First-principles data

1. hexagonal MnAs [#194]: r²SCAN volume 18 Å³ per atom; vs experiment: MnAs (Pnma): volume = 16.73 Å³/atom (diffraction)
2. trigonal Cr2SnBi4 [#164]: r²SCAN+rVV10 volume 28 Å³ per atom
3. trigonal SnGeC [#147]: r²SCAN volume 22 Å³ per atom
4. trigonal Ni2Pd3 [#164]: r²SCAN volume 14 Å³ per atom
5. trigonal Ag3ZrNbS5 [#143]: r²SCAN+rVV10 volume 20 Å³ per atom
6. trigonal La2Mg3N4 [#164]: r²SCAN volume 16 Å³ per atom
7. κ-Ga2O3 [Pna21], no spin: r²SCAN volume 10 Å³ per atom; vs experiment: Ga2O3 (C2/m): volume = 10.44 Å³/atom (273 K, diffraction)
8. monoclinic ZrNiAg2 [#11]: r²SCAN volume 17 Å³ per atom
9. cubic Ti6MnSb [#200]: r²SCAN volume 17 Å³ per atom
10. orthorhombic ZnPd2SiO5 [#17]: r²SCAN volume 12 Å³ per atom
11. SrCo2GeO6 [P21/c]: r²SCAN+U volume 12 Å³ per atom
12. cubic Na2OsF7 [#227]: r²SCAN+rVV10 volume 13 Å³ per atom
13. triclinic Ni3BeSi4 [#2]: r²SCAN volume 12 Å³ per atom
14. triclinic HfWO5 [#2]: HSE06+D3 volume 12 Å³ per atom
15. Al2BiSb [P-4m2]: r²SCAN+rVV10 volume 30 Å³ per atom
16. La2Yb2Te5 [Cmcm]: r²SCAN+rVV10 volume 34 Å³ per atom